DFT (PBEsol) run on (112̄0)-oriented BaSnO₃ surface in #148, 5.7-Å-thick slab finished: electron affinity = 3.1 eV [lab value: BaSnO3 (Pm-3m): electron affinity 3.91 eV]
BLYP run on BaPd₂Al₉ in #191, Pt_{Pd} center, 1-in-4 replacement finished: density of electronic states g(E) within roughly 0.4 eV on either side of the Fermi level = 0.364 states/eV per atom
HSE06 hybrid DFT run on chalcopyrite MgSiAs₂, Cl_{As} center, 5% Cl substitution finished: calculated largest Eg near the Fermi energy = 1.564 eV, calculated occupied-unoccupied gap = 1.564 eV [lab value: undoped MgSiAs2 (I-42d): band gap 1.83 eV]
DFT (PBEsol) run on Pd7Ge in Fm-3m, neutral Pd vacancy (next to 12 Pd), 32-atom cell finished: density of electronic states g(E) within roughly 0.4 eV on either side of the Fermi level = 1.093 states/eV per atom
r²SCAN+SOC run on ZrGaAl₂ in #139, neutral V_{Al} center, 36-atom host supercell, chemical potentials taken from the elemental phases (remark: doubtful: it includes the strain energy of another functional's geometry) finished: ΔEf = 2.6 eV
TM run on Ti3TaAl4 in C2/m, Zn substituting for Al (site 1 of 2), 1 in 16 finished: energy of substitution = 0.5 eV
DFT (PBEsol) run on MnRhTe in #216 finished: lattice parameter a = 6.060 Å, D_calc = 8.518 g/cc, average nearest-neighbor distance ⟨dNN⟩ = 2.624 Å, shortest nearest-neighbor distance = 2.624 Å
MACE-MPA-0 (machine-learned potential) run on CrFe₄Al₆ in #71 finished: transverse elastic wave velocity in the polycrystal = 3.215 km s⁻¹, Debye characteristic temperature from elastic data = 452.6 K